Formula; Symmetry; System; Functional; Result; experiment
Al2Ga3N4P; #160; -; TPSS; near-Fermi-level density of states (DOS, window half-width ≈ 0.2 eV) 0.064 states/eV per atom; -
Hf2S6Si; #162; -; TASK; m_h* (harmonic average over directions) 0.867 m_0; -
BiBrTe; #11; -; HSE06+D3; computed E_g (direct) 2.052 eV; BiBrTe (P3m1): smallest direct gap 0.59 eV (absorption edge)
rock-salt FLi; -; -0.8% biaxial strain in the (110) plane; PBEsol; "calculated density 2.719 g/cm^3; average nearest-neighbour interatomic distance 1.985 angstrom; minimum distance from Li to its nearest neighbors 1.985 angstrom; largest Li–ligand distance in the first coordination shell 1.998 angstrom; strain perpendicular to the (110) plane 0.399 %"; unstrained FLi (cubic, Fm-3m): density 2.64 g/cm³ (298 K)
In2Sc2Zr; I4/mmm; -; LDA; near-Fermi-level density of states (DOS, window half-width ≈ 0.2 eV) 1.103 states/eV per atom; -
MoP; #62; -; LDA; mean atomic volume 14 Å^3/atom; MoP (P-6m2): volume 14.35 Å³/atom (diffraction)
palmierite-type Ba3Nb2O8; R-3m; -1.6% biaxial strain in the (0001) plane; PBEsol; "energy relative to the unstrained structure 2.670 meV atom⁻¹; mean biaxial stress (tension positive) -1.610 GPa"; -
Co2MnPb3; #65; -; LDA; total magnetic moment per atom 0.7 μB per atom; -